Calculated properties

| formula | space group | system | method | remark | result | experimental value |
|---|---|---|---|---|---|---|
| Pb2ScNbO6 | No. 38 | - | DFT-HSE06 | - | computed smallest direct gap 3.747 eV | Pb2ScNbO6 (alloy, Pm-3m): band gap = 3.2 eV (optical absorption edge) |
| MgZnGa4N4F4 | No. 216 | - | SevenNet-0 (machine-learned potential) | - | energy of formation -1.06 eV per atom | - |
| HfSnSe4 | No. 65 | - | DFT (LDA) | doubtful: it includes the strain energy of another functional's geometry | energy relative to the R-3m structure -31.17 meV/atom | - |
| VSSe | P3m1 | - | PBE+D3(BJ) | - | spin polarisation near the Fermi level 0.23 % | - |
| β-Zr2N2S | - | -1.5% uniaxial deformation along [1-100] | DFT-r2SCAN | - | static permittivity 21.7 | - |
| AlW3 | No. 166 | - | DFT-PBEsol | - | density 15.61 g/cm³; mean distance to the nearest neighbour 2.711 Å; lattice constant a 8.849 Å; lattice constant c 2.723 Å; mean distance from the W site to its 8 nearest neighbours 2.714 Å | - |
| VC | No. 187 | (0001) in-plane biaxial strain of -1% | DFT-PBEsol | - | net moment 0.25 μB per atom | - |
| ZrO2 | No. 137 | -1.5% uniaxial deformation along [110] | rigid-ion Morse (force field) | doubtful | volume 10.9 Å³ per atom | unstrained ZrO2 (P42/nmc): volume = 11.13 Å³/atom (diffraction) |
| Pb2ZrTiO6 | P4mm | - | DFT-r2SCAN | - | hole mass (harmonic mean over directions) 0.577 m_e | - |
| Ga12PbSn | P4/mmm | at 6 GPa | optB86b-vdW | doubtful | density of states within about 0.4 eV of the Fermi level 0.506 states/eV per atom | - |
| TiO2(B) | No. 12 | - | DFT-PBEsol | - | computed smallest direct gap 2.851 eV | TiO2 (anatase, I41/amd): smallest direct gap = 3.98 eV (experiment quoted from earlier work) |
| Rb2NiTe2 | No. 71 | -1% uniaxial deformation along [010] | MACE-MPA-0 (machine-learned potential) | - | energy relative to the unstrained cell 0.263 meV/atom; uniaxial stress, positive in tension -0.240 GPa | - |
| MnNi2Ge2 | Cmcm | -1% biaxial strain in the (100) plane | DFT-PBE | doubtful | density of states within about 0.2 eV of the Fermi level 1.557 states/eV per atom; energy relative to the unstrained cell 1.430 meV/atom; mean in-plane stress, positive in tension -1.595 GPa | - |
| Pt4B3 | No. 15 | - | DFT (LDA) | doubtful | mean distance to the nearest neighbour 2.155 Å | - |
| ordered WS1.5Se0.5 | No. 156 | +3% strain along the [11-20] axis, no transverse cell relaxation | GLLB-SC | - | computed band gap 1.02 eV | - |
| YAl3InN5 | Imm2 | - | DFT-PBEsol | - | hole mass (harmonic mean over directions) 0.467 m_e | - |